- KGaSb4 (space group Pnma): r2SCAN+D3(BJ)-ATM theoretical largest E_g near the Fermi energy 0.535 eV, theoretical E_gap (HOMO-LUMO) 0.535 eV
- Ba2BiI (space group R-3m), La dopant on a Ba site (La_Ba), on 1 of 14 sublattice sites: DFT (LDA) theoretical largest E_g near the Fermi energy 0.816 eV, theoretical E_gap (HOMO-LUMO) 0.000 eV
- stannite Cu2CdSnSe4, Na dopant on a Cu site (Na_Cu), on 1 of 8 sublattice sites: DFT-r2SCAN theoretical largest E_g near the Fermi energy 0.567 eV, theoretical E_gap (HOMO-LUMO) 0.033 eV [measured: undoped Cu2CdSnSe4 (tetragonal, I-42m): band gap = 0.89 eV]
- VInSbF6 (space group P3), neutral F-site vacancy (v_F) (2-fold site), 27-atom simulation cell: vdW-DF theoretical largest E_g near the Fermi energy 0.960 eV, theoretical E_gap (HOMO-LUMO) 0.000 eV
- Rb2CdCl2Br2 (space group I4/mmm), Se dopant on a Br site (Se_Br), on 1 of 10 sublattice sites: DD-r2SCANH (remark: doubtful) theoretical largest E_g near the Fermi energy 3.546 eV
- Ca2ZnO3 (space group Cmc21), P dopant on an O site (P_O) (4-fold site), on 1 of 24 sublattice sites: DFT-HSE06 (remark: doubtful) theoretical largest E_g near the Fermi energy 1.332 eV
- Na2PdO3 (space group C2/m), neutral Li in an interstitial position (Li_i), 36-atom simulation cell: DFT-HSE06 theoretical largest E_g near the Fermi energy 1.899 eV, theoretical E_gap (HOMO-LUMO) 1.899 eV, net μ_spin per cell 1 μ_B, largest local spin magnetic moment μ_spin 0.599 μ_B
- beta-InSe (space group P63/mmc), Te dopant on an In site (Te_In), on 1 of 16 sublattice sites: r2SCAN0 theoretical largest E_g near the Fermi energy 1.905 eV, theoretical E_gap (HOMO-LUMO) 1.905 eV, net μ_spin per cell 1 μ_B, largest local spin magnetic moment μ_spin 0.361 μ_B [measured: InSe (P63/mmc): band gap = 1.34 eV (as the energy of the lowest free exciton, at 17 K, by optical absorption, on a single crystal)]
- Tl3CoCl5 (space group I4/mcm): ωB97X theoretical largest E_g near the Fermi energy 8.228 eV, theoretical E_gap (HOMO-LUMO) 8.228 eV, largest local spin magnetic moment μ_spin 2.627 μ_B
- Hf2TiSiC4 (space group P3m1): DFT-HSE06 theoretical largest E_g near the Fermi energy 1.573 eV, theoretical E_gap (HOMO-LUMO) 1.573 eV
- Sn2TiO4 (space group P42/mbc), As dopant on a Sn site (As_Sn), on 1 of 8 sublattice sites: DFT-PBEsol theoretical largest E_g near the Fermi energy 0.877 eV, theoretical E_gap (HOMO-LUMO) 0.000 eV [measured: Sn2TiO4 (P42/mbc): optical gap = 1.5 eV (roughly, the onset of the photovoltage, at an unstated temperature, by surface photovoltage spectroscopy, on a powder)]
- Ga7P3As2Sb2 (space group Cm), Ge dopant on a P site (Ge_P) (site 1 of 3), on 1 of 9 sublattice sites: DFT-HSE06 theoretical largest E_g near the Fermi energy 0.416 eV, theoretical E_gap (HOMO-LUMO) 0.000 eV
- Rb3GaF6 (space group P-1), Cd dopant on a Ga site (Cd_Ga), on 1 of 4 sublattice sites: DD-r2SCANH theoretical largest E_g near the Fermi energy 6.619 eV, theoretical E_gap (HOMO-LUMO) 3.490 eV, net μ_spin per cell 1 μ_B, largest local spin magnetic moment μ_spin 0.258 μ_B
- CsMg2Zn2As3 (space group P-4m2), neutral Cs self-interstitial (Cs_i), 32-atom simulation cell: DFT-HSE06 theoretical largest E_g near the Fermi energy 1.001 eV, theoretical E_gap (HOMO-LUMO) 0.000 eV
- Sn12GeSiO16 (space group P3m1), neutral Sn-site vacancy (V_Sn) (site 3 of 4), 30-atom simulation cell: mBEEF theoretical largest E_g near the Fermi energy 1.877 eV, theoretical E_gap (HOMO-LUMO) 0.000 eV
- MgPb6S7 (space group P-1), neutral S-site vacancy (V_S) (site 2 of 4), 28-atom simulation cell: DFT-r2SCAN theoretical largest E_g near the Fermi energy 0.656 eV, theoretical E_gap (HOMO-LUMO) 0.656 eV
- zinc-blende BeSe (space group F-43m): DD-PBE0 theoretical largest E_g near the Fermi energy 3.815 eV, theoretical E_gap (HOMO-LUMO) 3.815 eV [measured: band gap = 4.2 eV]
- Ba3CaTe4 (space group P2/c), Se dopant on a Te site (Se_Te) (next to 4 Ba and 2 Ca), dopant: Se, 4.17%: DFT-PBEsol theoretical largest E_g near the Fermi energy 1.417 eV, theoretical E_gap (HOMO-LUMO) 1.417 eV
- HfGeSi2O8 (space group Immm): GW (G₀W₀@r2SCAN) theoretical largest E_g near the Fermi energy 5.000 eV, theoretical E_gap (HOMO-LUMO) 5.000 eV
- AgAlS2 (space group P3m1): optB88-vdW theoretical largest E_g near the Fermi energy 1.783 eV, theoretical E_gap (HOMO-LUMO) 1.783 eV [measured: AgAlS2 (I-42d): band gap = 3.13 eV (single crystal, room-temperature gap)]
- Mg2VO3 (space group C2/m): SCAN0 theoretical largest E_g near the Fermi energy 4.417 eV, theoretical E_gap (HOMO-LUMO) 4.417 eV, largest local spin magnetic moment μ_spin 2.602 μ_B
- PbGe2Br6, neutral Pb antisite on the Ge site (Pb_Ge) in a sheet, 27-atom simulation cell: DFT-HSE06 theoretical largest E_g near the Fermi energy 3.259 eV, theoretical E_gap (HOMO-LUMO) 3.259 eV
- RbKBrI (space group P4/mmm), neutral Br-site vacancy (V_Br), 32-atom simulation cell: DFT-HSE06 theoretical largest E_g near the Fermi energy 4.176 eV, net μ_spin per cell 1 μ_B, largest local spin magnetic moment μ_spin 0.008 μ_B
- Tl2PdBr4 (space group P4/mmm): DFT-r2SCAN theoretical largest E_g near the Fermi energy 0.985 eV, theoretical E_gap (HOMO-LUMO) 0.899 eV
- AgCd2AlSe4 (space group I-42m), neutral Se vacancy, 32-atom cell: DFT (LDA) theoretical largest E_g near the Fermi energy 1.046 eV, theoretical E_gap (HOMO-LUMO) 1.046 eV
- In2Al2AsSb3 (space group Cm), neutral As antisite on the In site (As_In) (site 1 of 4), 48-atom simulation cell: DFT-HSE06 theoretical largest E_g near the Fermi energy 0.255 eV, theoretical E_gap (HOMO-LUMO) 0.255 eV
- Sn3GeO8 (space group C222), neutral O vacancy (site 2 of 3), 36-atom cell: DFT-HSE06 theoretical largest E_g near the Fermi energy 1.991 eV, theoretical E_gap (HOMO-LUMO) 1.991 eV
- γ-Y2Si2O7, Ge dopant on a Si site (Ge_Si), on 1 of 8 sublattice sites: DFT-HSE06 theoretical largest E_g near the Fermi energy 6.639 eV, theoretical E_gap (HOMO-LUMO) 6.639 eV
- Ga2Se3 (space group I41md), neutral Se antisite on the Ga site (Se_Ga), 40-atom simulation cell: CAM-B3LYP theoretical largest E_g near the Fermi energy 3.929 eV, theoretical E_gap (HOMO-LUMO) 3.929 eV, net μ_spin per cell 1 μ_B, largest local spin magnetic moment μ_spin 0.394 μ_B [measured: undoped Ga2Se3 (phase not stated): band gap = 2.0 eV]
- LiNbO3-type MgTiO3: DFT-HSE06 theoretical largest E_g near the Fermi energy 5.038 eV, theoretical E_gap (HOMO-LUMO) 5.038 eV [measured: MgTiO3 (geikielite, R-3): band gap = 3.7 eV]
- InGa2Al5N8 (space group Pmm2), neutral Al-site vacancy (V_Al) (site 3 of 4), 32-atom simulation cell: DFT-HSE06 theoretical largest E_g near the Fermi energy 2.739 eV, theoretical E_gap (HOMO-LUMO) 0.000 eV, net μ_spin per cell 3 μ_B, largest local spin magnetic moment μ_spin 0.421 μ_B
- cubic HfV2O7 (space group Pa-3), Re dopant on a vanadium site (Re_V), on 1 of 8 sublattice sites: HISS theoretical largest E_g near the Fermi energy 2.785 eV, theoretical E_gap (HOMO-LUMO) 2.035 eV, net μ_spin per cell 2 μ_B, largest local spin magnetic moment μ_spin 0.878 μ_B